crystal  space group  system  functional  remark  result  experimental value
AgAuCuIn  Pmm2  superlattice with a 2 + 2 repeat  DFT (r2SCAN)  -  mean density of states in a window of roughly ±0.4 eV centred on EF 0.270 states/eV per atom  -
Hg2Nb3Zr3  R32  superlattice with a 1 + 1 repeat  SevenNet-0 (machine-learned potential)  -  Hill shear modulus 27.20 GPa; Young's modulus (Voigt–Reuss–Hill average) 75.22 GPa; highest Γ-point phonon frequency of the simulation cell 166.3 cm^-1; Poisson's ratio (Hill) 0.383; vL (polycrystal) 3.845 km s⁻¹; vt (polycrystal) 1.675 km s⁻¹  -
AlC4CrTa2Ti4  P-6m2  superlattice with a 1 + 1 repeat  DFT (PBEsol)  -  calculated density 7.529 g/cm³; mean distance to the closest neighbouring atom 2.228 Å; lattice parameter along the a axis 3.067 Å; cell length c 18.43 Å; average nearest-neighbor distance around Al (CN = 12) 2.955 Å; average nearest-neighbor distance around Cr (CN = 12) 2.907 Å  -
BiGe2SbSe5  -  2D form, bilayer, one layer rotated by 180°, Se over deeper-lying Se  r2SCAN+rVV10  doubtful  ionization energy 5.18 eV  -
BaMoO6SrZn  F-43m  superlattice with a 1 + 1 repeat  DFT-LDA  -  computed band gap 2.10 eV  -
Cu2GaO4Sc  P-6m2  superlattice with a 2 + 2 repeat  optB88-vdW  -  average electron effective mass 0.59 m_e  -
TlPbI3 (thallium lead iodide)  Cmcm  -  DFT (PBEsol)  -  enthalpy of formation -0.79 eV/atom  -
ZnCdSe2  P3m1  -  MACE-MPA-0+D3(BJ) (machine-learned potential)  -  average volume per atom 25.8 Å3/atom  -
PtO2 (platinum dioxide)  -  2D form, bilayer, 0° twist, O over deeper-lying O  DFT (PBE)  -  ionization energy 6.92 eV  -
CsCl-type rubidium bromide  Pm-3m  -  DFT (PBEsol)  -  average volume per atom 33.4 Å3/atom  RbBr (Fm-3m): volume 40.65 Å³/atom (diffraction)
Ge2NbSiC2Sn2  P3m1  2 + 2 superlattice  WC  -  mean density of states in a window of roughly ±0.4 eV centred on EF 0.477 states/eV per atom  -
ScGe2SbS5  -  sheet  HSEsol  -  computed band gap 1.10 eV  -
WSeTe  -  sheet, two layers, turned 180°, Te over Se  PBE+D3(BJ)  -  bilayer binding energy 0.392 J m⁻²  -
AlInSb2  P3m1  -  DFT (PBEsol)  -  average volume per atom 31.9 Å3/atom  -
AlBGa2P4  Pm  -  DFT (PBE)  doubtful  average electron effective mass 0.33 m_e  -
BaSrTi2O6 (BST50)  P4/mmm  superlattice with a 1 + 1 repeat  DFT (PBEsol)  doubtful  hole effective mass (harmonic mean over directions) 1.111 m_e  -